First-principles data

AlGeTe3 (space group P-31m) | r²SCAN | V/N: 31.4 Å³ per atom
AlInCu2Te4 (space group I-4) | r²SCAN | V/N: 28.8 Å³ per atom
CdCa4S5 (space group R3m) | r²SCAN | V/N: 29.8 Å³ per atom
Sc2SeS2 (space group P-3m1) | HSE06+D3 | V/N: 20.0 Å³ per atom
InCoSc2 (space group P4/mmm) | GGA-PBEsol | V/N: 18.2 Å³ per atom
TaMnAg6Se8 (space group F-43m) | r²SCAN | V/N: 30.0 Å³ per atom
BiGa2Sb (space group I-42d) | GGA-PBEsol | V/N: 30.1 Å³ per atom
InGeSe3 (space group R-3) | r²SCAN+rVV10 | V/N: 25.5 Å³ per atom
B3 magnesium telluride | r²SCAN | V/N: 34.0 Å³ per atom; vs observed: MgTe (P63mc): volume = 33.00 Å³/atom (diffraction)
Cd3Ba4Na (space group P4/mmm) | r²SCAN | V/N: 41.5 Å³ per atom
Ho3AsS2 (space group Immm) | r²SCAN | V/N: 21.7 Å³ per atom
GaMg2CuS4 (space group Pmn2_1) | B3LYP | V/N: 21.6 Å³ per atom
Pt2LaCa (space group Amm2) | r²SCAN | V/N: 24.0 Å³ per atom
LaSiBO5 (space group P31) | HSE | V/N: 11.5 Å³ per atom; vs observed: volume = 11.33 Å³/atom (diffraction)
NiTa2B2 (space group P4/mbm) | r²SCAN | V/N: 11.1 Å³ per atom
WNb (space group Cmmm) | r²SCAN | V/N: 16.7 Å³ per atom
MgLiH3 (space group R3c) | r²SCAN | V/N: 9.4 Å³ per atom
TcPr2 (space group Pnma), no spin | r²SCAN | V/N: 26.7 Å³ per atom
ZnZr3S (space group Cmcm) | r²SCAN | V/N: 19.7 Å³ per atom
Al3GaN4 (space group Pmn2_1) | r²SCAN | V/N: 10.6 Å³ per atom
Ge2Se3 (space group R-3m) | rev-vdW-DF2 | V/N: 22.3 Å³ per atom
TaTiGaO6 (space group Pna2_1) | r²SCAN | V/N: 10.5 Å³ per atom
GaCdPS (space group Pca2_1) | r²SCAN | V/N: 22.5 Å³ per atom
GaCu3K2Se4 (space group C222) | r²SCAN+rVV10 | V/N: 21.5 Å³ per atom
WBiAsO6 (space group Amm2) | HSE | V/N: 14.2 Å³ per atom
Co8FeZr3 (space group R3m) | r²SCAN | V/N: 13.4 Å³ per atom
Cr3Ta8O24 (space group Pmm2) | r²SCAN+U | V/N: 11.6 Å³ per atom
CdSiN2 (space group Pna2_1) | r²SCAN+rVV10 | V/N: 11.8 Å³ per atom
InCuSeS (space group I2_12_12_1) | r²SCAN | V/N: 22.8 Å³ per atom
CoEr2Ge2 (space group C2/m) | r²SCAN | V/N: 19.1 Å³ per atom
Cu7Ni (space group Fm-3m) | r²SCAN | V/N: 11.3 Å³ per atom
ThSmN2 (space group R-3m) | r²SCAN+rVV10 | V/N: 16.7 Å³ per atom